Simulation summary

DFT (r2SCAN) run on ScTlGeBr6 in P312 finished: ΔHf = -1.41 eV atom⁻¹
hybrid DFT (HSE06) run on zincblende BeS finished: calculated E_gap = 4.10 eV; vs lab value: band gap = 5.5 eV
hybrid DFT (HSE06) run on ordered LiSn0.5Ge0.5Te2 in Fmm2 finished: ΔHf = -0.50 eV atom⁻¹
DFT (r2SCAN) run on Ba2CdBi2 in Cmc2_1 finished: volume = 40.3 Å³/atom
rVV10 run on CuC2N3 in Cmcm, +1% biaxial strain in the (010) plane finished: lowest Γ-point phonon frequency excluding acoustic modes (imaginary reported as negative) = 12.28 cm-1
r²SCAN+D3(BJ) run on D022 VPt3 in I4/mmm finished: total magnetic moment per atom = 0.25 Bohr magnetons per atom; vs lab value: saturation moment per atom = 0.025 μB (4.2 K, high-field magnetization to 150 kOe)
rVV10 run on MoPtTe4 in P-3m1 finished: volume = 27.1 Å³/atom
EV93 run on ordered TiPtGe0.5Si0.5 in R3m finished: hole eff. mass (directional harmonic avg.) = 0.696 m_e
HSE06+D3(BJ) run on SnO2 in P-3m1 finished: lowest Γ-point phonon frequency excluding acoustic modes (imaginary reported as negative) = 429.7 cm-1
r²SCAN+D3(BJ) run on Zn2Al2O5 in Ima2 finished: lowest Γ-point phonon frequency excluding acoustic modes (imaginary reported as negative) = -95.59 cm-1, mean electronic dielectric constant ε∞ = 3.618, directionally averaged long-wavelength refractive index = 1.902
DFT (r2SCAN) run on CuIn2AsSe2 in I-4m2, +3% biaxial strain in the (001) plane, other dimensions held finished: lowest Γ-point phonon frequency excluding acoustic modes (imaginary reported as negative) = 49.53 cm-1
hybrid DFT (HSE06) run on AlB2-type ScB2 in P6/mmm, +1.6% biaxial strain in the (0001) plane, other dimensions held finished: calculated E_gap = 0.00 eV; vs lab value: unstrained ScB2 (P6/mmm): band gap = 0 eV (a metal, no gap)